Zr₃Rh₂PdAl₃ (P-62m, #189)
functional: DFT-PBEsol
a-axis length: 7.169 Å
cell parameter along the c axis: 3.433 Å
mass density: 7.246 g/cm3
average nearest-neighbor distance: 2.650 Å

TaFeIr₂ (I-4m2, #119)
functional: DFT-r2SCAN
remark: not the ground state
a-axis length: 3.800 Å
cell parameter along the c axis: 8.087 Å
mass density: 17.67 g/cm3
average nearest-neighbor distance: 2.687 Å

In₃GaP₃Sb (R3m, #160), -3% strain applied along the [1-100] axis
functional: DFT-r2SCAN
a-axis length: 4.135 Å
cell parameter along the c axis: 41.47 Å
mass density: 5.001 g/cm3
average nearest-neighbor distance: 2.504 Å
smallest first-neighbour distance of antimony: 2.585 Å
distance from antimony to the furthest atom in its first coordination sphere: 2.826 Å

ScAgO₂ (P6₃/mmc, #194), at 16 gigapascals
functional: DFT-r2SCAN
a-axis length: 3.082 Å
cell parameter along the c axis: 12.21 Å
mass density: 6.108 g/cm3
average nearest-neighbor distance: 2.027 Å
smallest first-neighbour distance of silver: 2.015 Å
distance from silver to the furthest atom in its first coordination sphere: 2.015 Å

Ti₆N (P-31m, #162), +1.5% isotropic strain within the (0001) plane
functional: DFT-r2SCAN
a-axis length: 5.192 Å
cell parameter along the c axis: 4.710 Å
mass density: 4.550 g/cm3
average nearest-neighbor distance: 2.081 Å
smallest first-neighbour distance of titanium: 2.081 Å
distance from titanium to the furthest atom in its first coordination sphere: 2.081 Å

AgCd₂InS₄ (I-42m, #121), -4.5% isotropic strain within the (001) plane
functional: DFT-r2SCAN
a-axis length: 5.627 Å
cell parameter along the c axis: 12.28 Å
mass density: 4.918 g/cm3
average nearest-neighbor distance: 2.491 Å
smallest first-neighbour distance of cadmium: 2.527 Å
distance from cadmium to the furthest atom in its first coordination sphere: 2.527 Å

rhombohedral potassium metaniobate
functional: DFT-r2SCAN
a-axis length: 5.680 Å
cell parameter along the c axis: 6.985 Å
mass density: 4.595 g/cm3
average nearest-neighbor distance: 2.065 Å
smallest first-neighbour distance of oxygen: 1.892 Å
distance from oxygen to the furthest atom in its first coordination sphere: 2.143 Å
experiment: KNbO3 (Amm2): density = 4.59 g/cm³ (298 K)

AgTlTe (Pnma)
functional: DFT-HSE06
a-axis length: 8.756 Å
lattice constant b: 4.910 Å
cell parameter along the c axis: 8.023 Å
mass density: 8.469 g/cm3
average nearest-neighbor distance: 3.016 Å
smallest first-neighbour distance of tellurium: 2.831 Å
experiment: a = 8.754, b = 4.854, c = 7.75 Å (diffraction, on the paper's own axes)

AlB₃N₄ (P-4m2, #115)
functional: DFT-r2SCAN
a-axis length: 2.671 Å
cell parameter along the c axis: 7.766 Å
mass density: 3.461 g/cm3
average nearest-neighbor distance: 1.626 Å
smallest first-neighbour distance of nitrogen: 1.598 Å
distance from nitrogen to the furthest atom in its first coordination sphere: 1.606 Å

CdI2-type SiS2 (P-3m1), +1.5% uniaxial strain along [11-20]
functional: r2SCAN+D3(BJ)
a-axis length: 3.277 Å
cell parameter along the c axis: 5.826 Å
mass density: 2.801 g/cm3
average nearest-neighbor distance: 2.289 Å
smallest first-neighbour distance of sulfur: 2.289 Å
distance from sulfur to the furthest atom in its first coordination sphere: 2.314 Å
experiment: unstrained SiS2 (orthorhombic, Ibam): density = 2.02 g/cm³

InGaAsSb (P-4m2)
functional: DFT-r2SCAN
a-axis length: 4.318 Å
cell parameter along the c axis: 12.31 Å
mass density: 5.515 g/cm3
average nearest-neighbor distance: 2.606 Å

AlInWO₆ (P312, #149)
functional: DFT-r2SCAN
a-axis length: 5.001 Å
cell parameter along the c axis: 4.364 Å
mass density: 7.408 g/cm3
average nearest-neighbor distance: 1.949 Å
smallest first-neighbour distance of oxygen: 1.926 Å
distance from oxygen to the furthest atom in its first coordination sphere: 2.132 Å

Sr2IrCd (Cm), +1.5% biaxial strain in the (001) plane
functional: DFT-PBEsol
a-axis length: 8.066 Å
lattice constant b: 4.650 Å
cell parameter along the c axis: 7.842 Å
mass density: 5.768 g/cm3
average nearest-neighbor distance: 2.973 Å
smallest first-neighbour distance of iridium: 2.687 Å

Ca2C3 (C2/m)
functional: DFT-r2SCAN
a-axis length: 5.379 Å
lattice constant b: 5.281 Å
cell parameter along the c axis: 5.295 Å
mass density: 2.649 g/cm3
average nearest-neighbor distance: 1.803 Å
conventional-cell β: 104.4 degrees

SmYO₂Br₂ (Imma, #74), -1% isotropic strain within the (001) plane
functional: rVV10
a-axis length: 5.479 Å
lattice constant b: 5.507 Å
cell parameter along the c axis: 16.53 Å
mass density: 5.740 g/cm3
average nearest-neighbor distance: 2.565 Å
smallest first-neighbour distance of samarium: 2.311 Å

InAl₂NAs₂ (I-4m2, #119)
functional: DFT-r2SCAN
a-axis length: 3.822 Å
cell parameter along the c axis: 15.69 Å
mass density: 4.818 g/cm3
average nearest-neighbor distance: 2.257 Å
smallest first-neighbour distance of indium: 2.557 Å
distance from indium to the furthest atom in its first coordination sphere: 2.557 Å

WF3 (C2/m), +1.6% biaxial strain in the (001) plane
functional: r2SCAN+rVV10
a-axis length: 4.610 Å
lattice constant b: 7.980 Å
cell parameter along the c axis: 5.376 Å
mass density: 8.441 g/cm3
average nearest-neighbor distance: 2.061 Å
smallest first-neighbour distance of tungsten: 2.059 Å

KCd₂InSe₂S₂ (Fmm2, #42)
functional: DFT-r2SCAN
a-axis length: 9.071 Å
lattice constant b: 9.803 Å
cell parameter along the c axis: 10.37 Å
mass density: 4.328 g/cm3
average nearest-neighbor distance: 2.585 Å
average bond length from Cd to its 4 closest atoms: 2.645 Å

Ba₂CaF₆ (Immm, #71)
functional: DFT-r2SCAN
a-axis length: 4.217 Å
lattice constant b: 5.993 Å
cell parameter along the c axis: 12.50 Å
mass density: 4.508 g/cm3
average nearest-neighbor distance: 2.462 Å
average bond length from Ba to its 8 closest atoms: 2.652 Å

Rh4Bi4Se3S (R3)
functional: DFT-r2SCAN
a-axis length: 8.890 Å
cell parameter along the c axis: 10.97 Å
mass density: 10.06 g/cm3
average nearest-neighbor distance: 2.577 Å
smallest first-neighbour distance of selenium: 2.545 Å
distance from selenium to the furthest atom in its first coordination sphere: 2.742 Å

In4Sb3P (Cm), +1% uniaxial strain along [001]
functional: DFT-r2SCAN
a-axis length: 16.78 Å
lattice constant b: 4.501 Å
cell parameter along the c axis: 7.879 Å
mass density: 5.405 g/cm3
average nearest-neighbor distance: 2.710 Å
smallest first-neighbour distance of antimony: 2.787 Å

InGa2P2As (Imm2)
functional: DFT-r2SCAN
a-axis length: 3.988 Å
lattice constant b: 12.04 Å
cell parameter along the c axis: 5.683 Å
mass density: 4.758 g/cm3
average nearest-neighbor distance: 2.410 Å

CaInBr₃ (Cmcm, #63)
functional: DFT-r2SCAN
a-axis length: 4.256 Å
lattice constant b: 14.14 Å
cell parameter along the c axis: 10.90 Å
mass density: 3.993 g/cm3
average nearest-neighbor distance: 2.955 Å

TaPd (P4/nmm, #129)
functional: DFT-r2SCAN
a-axis length: 3.287 Å
cell parameter along the c axis: 6.068 Å
mass density: 14.56 g/cm3
average nearest-neighbor distance: 2.694 Å
average bond length from Ta to its 14 closest atoms: 2.975 Å

Cu₂GeS₂Te (Imm2, #44), +2% strain applied along the [010] axis
functional: DFT-r2SCAN
a-axis length: 3.938 Å
lattice constant b: 11.70 Å
cell parameter along the c axis: 5.487 Å
mass density: 5.145 g/cm3
average nearest-neighbor distance: 2.333 Å
smallest first-neighbour distance of tellurium: 2.622 Å

InAl₃P₂As₂ (R3m, #160)
functional: DFT-r2SCAN
a-axis length: 4.019 Å
cell parameter along the c axis: 39.38 Å
mass density: 3.685 g/cm3
average nearest-neighbor distance: 2.415 Å
smallest first-neighbour distance of phosphorus: 2.355 Å
distance from phosphorus to the furthest atom in its first coordination sphere: 2.507 Å

Zr₂AgZn₆ (P6/mmm, #191)
functional: DFT-r2SCAN
a-axis length: 7.555 Å
cell parameter along the c axis: 3.008 Å
mass density: 7.622 g/cm3
average nearest-neighbor distance: 2.638 Å

W₄C₃ (I4/mmm, #139)
functional: DFT-r2SCAN
a-axis length: 4.319 Å
cell parameter along the c axis: 8.471 Å
mass density: 16.21 g/cm3
average nearest-neighbor distance: 2.136 Å

zinc-blende cobalt mononitride, at 3 gigapascals
functional: DFT-r2SCAN
a-axis length: 4.199 Å
mass density: 6.543 g/cm3
average nearest-neighbor distance: 1.818 Å
smallest first-neighbour distance of nitrogen: 1.818 Å
distance from nitrogen to the furthest atom in its first coordination sphere: 1.818 Å
ΔV/V: -1.074 %
experiment: CoN (zincblende, F-43m) at ambient pressure: a = 4.297 Å

CdGaSbS (R3m, #160), -1.6% isotropic strain within the (11-20) plane
functional: DFT-HSE06
a-axis length: 4.228 Å
cell parameter along the c axis: 20.43 Å
mass density: 5.223 g/cm3
average nearest-neighbor distance: 2.458 Å
smallest first-neighbour distance of gallium: 2.320 Å
distance from gallium to the furthest atom in its first coordination sphere: 2.613 Å

ErAuCu₄ (F-43m, #216)
functional: DFT-PBEsol
a-axis length: 7.004 Å
mass density: 11.95 g/cm3
average nearest-neighbor distance: 2.609 Å
experiment: a = 7.079 Å (AuBe5 type, 298 K, annealed at 500 C, value read from a graph, X-ray powder diffraction)

zinc molybdenum oxide (P2₁/c, #14), -0.5% isotropic strain within the (001) plane
functional: DFT-r2SCAN
a-axis length: 5.980 Å
lattice constant b: 10.19 Å
average nearest-neighbor distance: 1.785 Å
smallest first-neighbour distance of molybdenum: 1.760 Å
distance from molybdenum to the furthest atom in its first coordination sphere: 1.761 Å